Zr₃TaC₄ in Cmmm by r²SCAN (remark: without LO-TO splitting) => highest zone-center phonon 708 cm⁻¹
Cs₂Lu₇CCl₁₈ in R3̄ by r²SCAN+rVV10 (remark: has imaginary modes; without LO-TO splitting) => highest zone-center phonon 452 cm⁻¹
MgIn2N2 in R-3m by r²SCAN (remark: without LO-TO splitting) => highest zone-center phonon 539 cm⁻¹
kröhnkite-type Na₂Cd(SO₄)₂·2H₂O by r²SCAN (remark: without LO-TO splitting) => highest zone-center phonon 3399 cm⁻¹
Sr₄Hf₃O₁₀ in I4/mmm by r²SCAN (remark: without LO-TO splitting) => highest zone-center phonon 776 cm⁻¹
Cs₂Ga₂As₂O in C2/m by r²SCAN+rVV10 (remark: without LO-TO splitting) => highest zone-center phonon 647 cm⁻¹
Y₂(SeO₃)₃ in P1̄ by r²SCAN (remark: without LO-TO splitting) => highest zone-center phonon 896 cm⁻¹
LaAu(CO₃)₂ in C2/c by r²SCAN (remark: without LO-TO splitting) => highest zone-center phonon 1573 cm⁻¹
BaSr₂Te₃ in P3̄m1 by r²SCAN+rVV10 (remark: without LO-TO splitting) => highest zone-center phonon 153 cm⁻¹
Sr₅Ca₃Te₈ in R3̄m by r²SCAN+rVV10 (remark: without LO-TO splitting) => highest zone-center phonon 193 cm⁻¹
CsClO4 in Pnma by r²SCAN (remark: without LO-TO splitting) => highest zone-center phonon 1181 cm⁻¹
RbNaTiO3 in C2/c by r²SCAN (remark: without LO-TO splitting) => highest zone-center phonon 813 cm⁻¹
MnInVF6 in C2 by r²SCAN+U (remark: without LO-TO splitting) => highest zone-center phonon 505 cm⁻¹
alpha-Sc by r²SCAN (remark: without LO-TO splitting) => highest zone-center phonon 189 cm⁻¹; vs experiment: highest zone-centre phonon = 230.5 cm⁻¹ (inelastic neutron scattering)
EuCrTeO₆ in P3̄1c by PBEsol+U (remark: without LO-TO splitting) => highest zone-center phonon 715 cm⁻¹
Cu₂ZrSe₃ in C2/m by r²SCAN (remark: without LO-TO splitting) => highest zone-center phonon 272 cm⁻¹
MgAl₄S₇ in Pmn2₁ by r²SCAN (remark: without LO-TO splitting) => highest zone-center phonon 533 cm⁻¹
TbNi(SO₄)(OH)₃ in P2₁2₁2₁ by r²SCAN+U (remark: without LO-TO splitting) => highest zone-center phonon 3800 cm⁻¹
Mg2VWO6 in P1 by r²SCAN+U (remark: without LO-TO splitting) => highest zone-center phonon 764 cm⁻¹
AgCuCdSiTe₄ in I4̄ by r²SCAN+rVV10 (remark: without LO-TO splitting) => highest zone-center phonon 350 cm⁻¹
Cu2Ga2Se3S in C2 by r²SCAN (remark: without LO-TO splitting) => highest zone-center phonon 328 cm⁻¹
Sr₃MoO₆ in C2/m by r²SCAN (remark: without LO-TO splitting) => highest zone-center phonon 779 cm⁻¹
Cr3Ga in Pm-3n by r²SCAN (remark: without LO-TO splitting) => highest zone-center phonon 270 cm⁻¹
NaNbS6 in Cc by r²SCAN (remark: without LO-TO splitting) => highest zone-center phonon 521 cm⁻¹